Calculated properties

| compound | symmetry | system | theory | remark | result | measured |
|---|---|---|---|---|---|---|
| Sc3Ru3BP2 | P-62m | - | PBEsol | - | lowest zone-center optical phonon frequency (negative if imaginary) 168.7 cm-1; phonon resistivity ρph perpendicular to c at room temperature 133.3 μΩ-cm; ρph(300 K) along c 15.09 μΩ-cm; electron-phonon coupling constant λ 0.239; electron mean free path at room temperature 8.271 nm | - |
| NS2O | P-1 | - | r²SCAN+D3(BJ) | - | formation energy from the elements -0.16 eV atom⁻¹ | - |
| scandium sesquiselenide (Sc₂Se₃) | R-3 | - | LDA | - | harmonic mean of the directional hole effective masses 0.266 m_e | - |
| MoSi₂C₃ | P3m1 | - | LDA | - | DOS within ~0.2 eV of EF 0.239 states/eV per atom | - |
| wurtzite indium monoarsenide | - | uniaxial strain ∥ [11-20]: -1% | HSE06 | - | calculated Eg 0.41 eV | InAs (wurtzite, P63mc): band gap = 0.44 eV (nanostructure, 300 K, polarized photocurrent spectroscopy) |
| Ir₂CoAl₃ | P4/mmm | - | HISS | - | calculated Eg 0.00 eV | - |
| wurtsalt ZnZrN2 | P3m1 | - | r2SCAN | - | volume per atom 12.3 Å³ per atom | - |
| ordered Mg₀.₅Cd₀.₅S | P3m1 | uniaxial strain ∥ [1-100]: -2% | BEEF-vdW | - | strain energy Es 1.668 meV/atom; uniaxial stress (tension positive) -0.988 GPa | - |
| Ta₂RuAl₃ | P6₃/mmc | - | PBEsol | - | formation energy from the elements -0.42 eV atom⁻¹ | - |
| Mg2GaBiO6 | R3 | -4.5% biaxial strain in the (10-10) plane, other dimensions held | GW (G₀W₀@HSE06) | - | calculated direct gap Eg,dir 4.207 eV | - |
| ZrIrBi | F-43m | - | r2SCAN | without LO-TO splitting | ω_max(Γ) 182 cm-1 | - |
| ScBi₃S₆ | R-3 | - | SevenNet-l3i5 (machine-learned potential) | - | formation energy from the elements -0.71 eV atom⁻¹ | - |
| BaAs₂Bi | C2/m | - | LMBJ | - | calculated direct gap Eg,dir 0.873 eV | - |
| K3AlGa2Sb3H3 | Cm | - | r2SCAN | - | mean nearest-neighbour (NN) separation for aluminum 1.657 Å; mean nearest-neighbour (NN) separation for gallium 1.633 Å | - |
| ordered SnSe₀.₅S₀.₅ | I4₁/amd | - | PET-OMat-S (machine-learned potential) | - | formation energy from the elements -0.42 eV atom⁻¹ | - |
| InScGe₂O₇ | C2 | - | r²SCAN+rVV10 | - | volume per atom 12.6 Å³ per atom | - |
| AuCdI₃ | C2/m | - | rVV10 | without LO-TO splitting | ω_max(Γ) 134 cm-1 | - |
| La₃Y₃Mg₂InAl₃ | Imm2 | - | r2SCAN | - | mean separation ⟨d⟩ between magnesium and its 8 closest neighbors 3.288 Å | - |
| Sc₂PdAl₃ | R-3m | - | MACE-MPA-0 (machine-learned potential) | without LO-TO splitting | ω_max(Γ) 406 cm-1 | - |
| PbPtS₃Se | C2/m | - | HSE06 | doubtful: it includes the strain energy of another functional's geometry | formation energy from the elements -0.23 eV atom⁻¹ | - |
| Pt₂Pd₂Mg | Immm | lattice parameters set to Pt₂Pd₂Zn values | PET-OMat-S (machine-learned potential) | without LO-TO splitting | ω_max(Γ) 290 cm-1 | - |
| NaIn₂GaF₆ | Fm-3m | - | PET-MAD-S 1.6 (machine-learned potential) | - | formation energy from the elements -2.52 eV atom⁻¹ | - |
| FrCsTiCl6 | F-43m | - | PBEsol | doubtful: two programs disagree under PBEsol | volume per atom 30.0 Å³ per atom | - |
| HfZnIn₂ | P4/mmm | - | WC | doubtful | Fermi-surface average of vF 6.936 10⁵ m/s | - |
| SrCaSn | F-43m | - | LDA | - | formation energy from the elements -0.65 eV atom⁻¹ | - |
| layered LiMoO2 | R-3m | at 4 GPa | r2SCAN | without LO-TO splitting | ω_max(Γ) 674 cm-1 | - |
| Hg₆Se₄TeS | Cm | - | PBEsol | - | mean separation ⟨d⟩ between tellurium and its 4 closest neighbors 2.778 Å; mean separation ⟨d⟩ between sulfur and its 4 closest neighbors 2.571 Å | - |
| InGaAl2Sb4 | Amm2 | - | r2SCAN | - | formation energy from the elements -0.23 eV atom⁻¹ | - |
| Sc3PTe2 | I4/mmm | - | HSE06 | - | volume per atom 23.2 Å³ per atom | - |
| CdSO4 | I-4 | - | LDA | - | calculated Eg 3.62 eV | - |
| AgAuZnCl₄ | I-4 | - | r2SCAN | - | harmonic mean of the directional hole effective masses 3.315 m_e; highest Gamma-point phonon wavenumber of the calculated cell 279.6 cm-1 | - |
| iron trigallide (FeGa₃) | P4₂/mnm | - | r2SCAN | - | ρ_calc 7.085 g/cm3; mean nearest-neighbour distance 2.353 Å; a-axis length 6.185 Å; c 6.495 Å; Ga-site bond distance averaged over the first neighbor shell 2.410 Å | a = 6.262, c = 6.556 Å |